Compound  Space group  System  Method  Remark  Calculated bandgap energy [eV]  measured
ordered AlAs0.8Sb0.2 (11-20)  R3m, No. 160  8.2 Å thick film  hybrid DFT (HSE06)  -  1.53  -
cadmium antimonide  Pbca, No. 61  -  revPBE  doubtful: the gap is so narrow that the bands may be crossed or inverted  0.10  band gap = 0.5 eV
rhombohedral cadmium titanium oxide  -  -  DFT (LDA)  -  2.99  CdTiO3 (R-3): band gap = 4.03 eV (film, 174.85 nm, UV-Vis transmission)
beta-gallium(II) sulfide  -  2D form, 4-layer stack  PBE0@PBE  -  3.08  GaS (2H hexagonal, P63/mmc): band gap = 2.7 eV (few layers, 5 layers, spectroscopic imaging ellipsometry)